Computed values

Experimentally, Sb2Te3 (R-3m) has a refractive index of 9 (trigonal) and an electronic permittivity of 51 (in the basal plane). With an independent-particle absorption spectrum (r2SCAN+rVV10, shifted to G0W0's gap), we obtain for rhombohedral Sb2Te3 [R-3m] an E(α = 1 μm⁻¹) of 0.61 eV, a long-wavelength birefringence in the independent-particle approximation of 0.573, a polarization anisotropy of the absorption onset of 0.05 eV, an independent-particle refractive index in the long-wavelength limit of 6.17, an electronic contribution to the relative permittivity at the independent-particle level of 38.03 and a photovoltaic efficiency limit for an absorber thickness of 100 nm of 10.5 %. With r2SCAN with independent particles and HSE06's gap, where absorption reaches 1 per μm, we obtain for monoclinic CaCu₂SSiTe₃ [Cm, #8] (remark: by direct transitions alone, 0.71 eV above the indirect gap) an E(α = 1 μm⁻¹) of 2.47 eV. Calculations on orthorhombic InK₂NaSb₂ [Cmce, #64] with r2SCAN+rVV10 with independent particles and HSE06's gap, where absorption reaches 1 per μm yield an E(α = 1 μm⁻¹) of 1.40 eV. Calculations on monoclinic Ca₂O₆TiW [P2₁/c, #14] with r2SCAN+U with independent particles and r2SCAN+U's gap, where absorption reaches 1 per μm (remark: by direct transitions alone, 0.52 eV above the indirect gap) yield an E(α = 1 μm⁻¹) of 1.43 eV. Calculations on orthorhombic Al₄GaSb₅ [Imm2, #44] with r2SCAN with independent particles and HSE06's gap, where absorption reaches 1 per μm (remark: by direct transitions alone, 0.28 eV above the indirect gap) yield an E(α = 1 μm⁻¹) of 1.85 eV. Calculations on Mg2GeO4 [Cmc21] (gap: HSE06, wavelength: 420, thickness: 500) with r2SCAN with independent particles and HSE06's gap, where absorption reaches 1 per μm (remark: by direct transitions alone, 0.19 eV above the indirect gap) yield an E(α = 1 μm⁻¹) of 5.80 eV. Calculations on chalcopyrite-type GeP₂Zn with r2SCAN with independent particles and HSE06's gap, where absorption reaches 1 per μm (remark: by direct transitions alone, 0.56 eV above the indirect gap) yield an E(α = 1 μm⁻¹) of 2.43 eV. Calculations on tetragonal O₂TeY₂ [I4/mmm, #139] with r2SCAN with independent particles and HSE06's gap, where absorption reaches 1 per μm (remark: by direct transitions alone, 1.40 eV above the indirect gap) yield an E(α = 1 μm⁻¹) of 3.05 eV. With r2SCAN with independent particles and HSE06's gap, where absorption reaches 1 per μm, we obtain for triclinic O₉Ru₂Sr₃ [P-1, #2] (remark: by direct transitions alone, 0.03 eV above the indirect gap) an E(α = 1 μm⁻¹) of 1.79 eV. Calculations on rhombohedral Ba₂O₆SrTe [R-3, #148] (gap: HSE06, wavelength: 180, thickness: 500) with r2SCAN with independent particles and HSE06's gap, where absorption reaches 1 per μm (remark: by direct transitions alone, 0.62 eV above the indirect gap) yield an E(α = 1 μm⁻¹) of 5.90 eV. With r2SCAN+U with independent particles and r2SCAN+U's gap, where absorption reaches 1 per μm, we obtain for monoclinic O₁₃Sr₂Ti₆ [C2/m, #12] (remark: by direct transitions alone, 0.06 eV above the indirect gap) an E(α = 1 μm⁻¹) of 0.87 eV. With r2SCAN with independent particles and r2SCANh's gap, where absorption reaches 1 per μm, we obtain for pseudocubic Si3P4 [P-43m] (gap: own, wavelength: 589, thickness: 500) (remark: by direct transitions alone, 0.22 eV above the indirect gap) an E(α = 1 μm⁻¹) of 1.31 eV.